Computed values

crystal, symmetry, system, method, volume [Å³/atom], observed
rhodium vanadium germanide Rh2VGe, I4/mmm, -, DFT-r2SCAN, 13.7, -
Mg4S9, P1, -, DFT-r2SCAN, 20.8, -
titanium gallium germanide TiGaGe, I4_1/amd, no spin, DFT-r2SCAN, 15.8, -
ordered PdSe0.5S1.5, Cc, -, optB86b-vdW, 20.6, -
Mn-Ni-Pt-Cu compound MnNiPtCu, Pmmm, -, DFT-PBE, 13.1, -
cesium rubidium gold arsenide Cs2RbAu3As2, R-3m, -, r2SCAN+rVV10, 31.8, -
CoBeSi, Imm2, -, DFT-r2SCAN, 9.7, -
K-La-Co compound K8LaCo, P-3m1, -, DFT-r2SCAN, 60.1, -
LaOI, P4/nmm, -, r2SCAN+D4, 26.8, volume = 26.12 Å³/atom (diffraction)
manganese gallium iodide MnGaI, P-3m1, -, r2SCAN+rVV10, 24.8, -
beryllium indium aluminum sulfide BeInAlS4, Pnma, -, DFT-r2SCAN, 18.6, -
C3H2N2S, P1, -, r2SCAN+D4, 14.6, -